r²SCAN+D3(BJ) gives a C-for-Ga substitution (CGa) in GaS (R-3m) (doped with 25% carbon) a lattice parameter along the a axis of 3.574 Å, a unit-cell edge length c of 21.87 Å, an average of the 4 shortest interatomic distances from the doping site of 2.195 Å and a ΔV_atom/V_atom of -6.219 %.

rSCAN gives the (110) surface of NbW2Si6 (C2/m) (8.6 Å film) a work function of 4.84 eV.

PET-OMat-S (machine-learned potential) predicts that NiZnSn2 (P-3m1) has a lowest optical phonon frequency at Γ (imaginary shown as negative) of 98.73 cm-1.

DFT (PBE) predicts that VW3 (Fm-3m) has a volume per atom of 15.4 A^3/atom.

HSE06 hybrid DFT predicts that Sr2Ca2Bi2O (Imm2) has a computed smallest direct gap of 1.578 eV.

DFT (PBEsol) gives Al5In3O12 (P1) a conduction-band effective mass of 0.30 m0.

r2SCAN meta-GGA gives a Bi-for-Sn substitution (BiSn) in SnGeO4 (P-421m) (1/4 substitution) a ΔE_sub of 3.53 eV.

DFT (PBEsol) gives TiSi (100) (Cmmm) (film thickness 3.6 Å) a work function of 3.77 eV.

DFT-LDA predicts that cuprite-type Ag2O (111) (film thickness 8.2 Å) (remark: doubtful: it includes the strain energy of another functional's geometry) has a surface energy per unit area of 0.77 J/m².

DFT (PBEsol) predicts that delafossite CuInO2 (R-3m) has a lattice parameter along the a axis of 3.298 Å, a unit-cell edge length c of 17.27 Å, a density ρ of 6.442 g/cc, a mean nearest-neighbour distance of 1.911 Å and a closest atom–atom distance of 1.823 Å. In experiments on it, a = 3.292, c = 17.388 Å (diffraction).

DFT-LDA gives TaW2Mo (010) (Cmm2) (film thickness 4.5 Å) (remark: doubtful: it includes the strain energy of another functional's geometry) a surface energy per unit area of 3.27 J/m².

DFT (PBEsol) predicts that GeSiO4 (001) (P21) (film thickness 7.0 Å) has an E_vac − E_CBM of 5.28 eV.

PBE+D3(BJ) predicts that an isolated sheet of VSnSe4 (C2/m) (layer count 1) (remark: doubtful) has a spin polarisation near the Fermi level of 65.29 %.

DFT (PBEsol) gives Zn4Se2TeS (100) (I-42m) (film thickness 8.5 Å) a VBM depth below vacuum of 4.66 eV.

PBE+D3(BJ) predicts that TaSnS4 (P2/m) has an average DOS within approximately ±0.2 eV of the Fermi level of 0.406 states/eV per atom.

PET-MAD-S 1.6+D3(BJ) (machine-learned potential) predicts that In2Ga2PAs3 (C2) has a volume per atom of 24.4 A^3/atom.

DFT (PBEsol) predicts that La2SbBi (R-3m) has a volume per atom of 34.4 A^3/atom.

revTPSS predicts that a B-for-C substitution (BC) in Si2CGe (P63mc) (1/8 substitution) has an average DOS within approximately ±0.4 eV of the Fermi level of 0.148 states/eV per atom.

DFT (PBEsol) predicts that Ga3AlN2P2 (P3m1) has a computed electronic gap between occupied and empty levels of 0.000 eV.

DFT (PBEsol) predicts that NiSi (Pmmn) has a volume per atom of 11.4 A^3/atom. When NiSi (Pnma) is measured, the volume is 12.10 Å³/atom (diffraction).

r²SCAN+rVV10 gives Cd2AlCr3S8 (R-3m) a compression modulus of 92 GPa.

r2SCAN meta-GGA predicts that a neutral Si vacancy (next to 3 Si and 1 Sn) in Si3Ge2Sn (P3m1) (24-atom cell) has an average DOS within approximately ±0.4 eV of the Fermi level of 0.253 states/eV per atom.

r2SCAN meta-GGA gives BPS4 (100) (I-4) (film thickness 7.9 Å) an E_vac − E_CBM of 3.51 eV.

r²SCAN+D3(BJ) gives NaLiCO3 (C2/m) (remark: doubtful: it includes the strain energy of another functional's geometry) an energy relative to the composition-weighted average of Na2CO3 and Li2CO3 in their C2/m forms of 60.79 meV per atom.